ErCuSi (P63/mmc)
functional: r2SCAN meta-GGA
volume: 17.9 Å³ per atom
expt.: volume = 17.96 Å³/atom (diffraction)

CsCl-type GdAl (Pm-3m)
functional: r2SCAN meta-GGA
volume-normalised absorption cross-section of a small spherical particle in water over 400–700 nm: 12 μm²/μm³
volume-normalised absorption cross-section of a small spherical particle in water over 700–1350 nm: 3.4 μm²/μm³

(H3O)Fe(AsF6)2F (Pnma)
functional: r2SCAN+U+rVV10 shifted to the HSE06 gap
n (E ∥ a, λ = 589 nm): 1.45
index of refraction for b-polarized light (589 nm): 1.47
n (E ∥ c, λ = 589 nm): 1.47

rhombohedral CaRhIr2Ga4 (R-3m)
functional: r2SCAN meta-GGA
DOS at the Fermi level (SOC included): 0.35 per eV per atom

SrVO3Cl (Pnma)
functional: r2SCAN meta-GGA
energy above the hull (EAH): 0.0 meV per atom
cohesive energy of the solid: 5.56 eV atom⁻¹
calculated density: 3.99 g cm⁻³

Rh4Pt5Zn (P4/mmm)
functional: r2SCAN meta-GGA
average partial charge on rhodium by Bader partitioning: 0.20 e
average partial charge on platinum by Bader partitioning: -0.29 e
average partial charge on zinc by Bader partitioning: 0.65 e

cubic perovskite AgNiF3 (Pm-3m)
functional: r2SCAN+U
volume: 12.3 Å³ per atom

BaMgSn (P4/nmm)
functional: r2SCAN meta-GGA
calculated Eg^SOC: 0.00 eV

hexagonal NiPtZn3Sn2 (P6_3/mmc)
functional: r2SCAN meta-GGA
ρλ along the worst axis: 22.4 ×10⁻¹⁶ Ω m²

hexagonal TmNiAl (P-62m)
functional: r2SCAN meta-GGA
real permittivity ε′ at 633 nm: 4.1
imaginary part of the relative permittivity at 633 nm: 18

tetragonal AgH4F5 (I4_1/a)
functional: r2SCAN meta-GGA
NN H–F separation: 0.97 Å
NN Ag–F separation: 2.56 Å

tetragonal Ba2CaCu3O6 (P4/mmm)
functional: r2SCAN+U
plasma frequency ωp: 2.09 eV
√⟨v_F²⟩: 2.50 ×10⁵ m/s
resistivity–mean free path product (ρλ): 32.9 ×10⁻¹⁶ Ω m²
minimum unscreened plasma frequency: 0.17 eV
ħω_p (max): 2.55 eV
resistivity–mean free path product along the best axis: 22.0 ×10⁻¹⁶ Ω m²